* ordered Zr0.5Ti0.5S2 (space group P-3m1, No. 164), As on the S site (next to 3 Zr), on 1 of 16 sublattice sites: PBE+D3(BJ) ΔE_sub 2.51 eV
* MnP-type NiSi, (110) facet, 5.6-Å-thick slab: vdW-DF2 work function 4.72 eV [observed: NiSi (Pnma): work function = 4.82 eV]
* Hf5CP3N (space group Cm): DFT-PBE mean atomic volume 15.9 Å³ per atom
* LiPt (space group P-6m2, No. 187): DFT-PBEsol (remark: doubtful: it includes the strain energy of another functional's geometry) E_form -0.54 eV per atom
* RuCoAl4 (space group R-3m, No. 166): DFT-PBEsol unit cell dimension a 4.035 Å, c lattice constant 19.83 Å
* wurtzite-derived β-CuGaO2: DFT-r2SCAN calculated direct gap Eg,dir 0.301 eV [observed: band gap = 1.47 eV (powder, diffuse reflectance absorption edge)]
* In2Si2O7 (space group C2/m, No. 12), neutral Si on the In site, supercell size: 33 atoms, reference: pure elements: MACE-MPA-0+D3(BJ) (machine-learned potential) E_form -1.08 eV
* wurtzite GaN, neutral Ga self-interstitial, 36-atom supercell at +1% equibiaxial strain parallel to (0001), N-rich growth conditions: PET-MAD-S 1.6 (machine-learned potential) E_form 8.56 eV
* c-BAs, (110) facet, 15.3-Å-thick slab: PBE+D3(BJ) electron affinity 4.57 eV
* HfZrTiN3 (space group Imm2, No. 44), (010) facet, 9.0-Å-thick slab: DFT-PBE work function 2.33 eV
* Si3Ge2C3 (space group Fmm2, No. 42), (110) facet, 7.1-Å-thick slab: DFT-PBEsol work function 4.81 eV
* In3AsSbP (space group Cmc21): RPBE+D3 density of electronic states g(E) within roughly 0.4 eV on either side of the Fermi level 0.419 states/eV per atom
* rhombohedral MoS2: PBE+D3(BJ) bulk elastic modulus 63 GPa [observed: bulk modulus = 49 GPa (3-layer polytype, powder, 300 K, synchrotron X-ray diffraction)]
* CaB6 (space group Pm-3m, No. 221), (110) facet, 14.7-Å-thick slab: DFT-r2SCAN work function 5.16 eV [observed: CaB6 (Pm-3m): work function = 2.95 eV (polycrystal, thermionic emission)]
* Cu3Au-type Ni3Mn, Cu on the Mn site, on 1 of 8 sublattice sites: MACE-MPA-0 (machine-learned potential) ΔE_sub 0.67 eV
* CrTi3ZrN5 (space group I4mm, No. 107), (110) facet, 4.3-Å-thick slab: DFT-r2SCAN (remark: doubtful: the result may owe much to the strain of another method's geometry) density of electronic states g(E) within roughly 0.2 eV on either side of the Fermi level 0.416 states/eV per atom, spin polarization near EF -13.69 %, max. atomic spin moment ms 2.329 μ_B